Calculations on HfSiO$_4$ (Cmmm) with DFT (PBE) yield a static dielectric constant κ of 24.9. When HfSiO4 (amorphous) is measured, the static permittivity is 11. Calculations on CaK$_2$C$_2$O$_6$ (R$\bar{3}$m) with DFT (PBEsol) yield a static dielectric constant κ of 7.2. With r2SCAN meta-GGA, we obtain for sulvanite-type TaCu$_3$Se$_4$ (P$\bar{4}$3m) a static dielectric constant κ of 6.8. With DFT-LDA, we obtain for CsBr (Fm$\bar{3}$m) (at the lattice parameters of CsCl) a static dielectric constant κ of 4.7. As measured, unstrained CsBr (Pm-3m) has a static permittivity of 6.38 (4.2 K).